Simulation summary

monoclinic cupric fluoride; RPBE//rev-vdW-DF2 (remark: open d shells are described poorly without a U; only collinear orders in a small cell were searched); net magnetic moment per f.u.: 0.00 μB; largest atom-resolved magnetic moment: 0.63 μB [measured: ordered moment = 0.75 μB (monoclinic distorted rutile, for Cu, neutron powder diffraction)]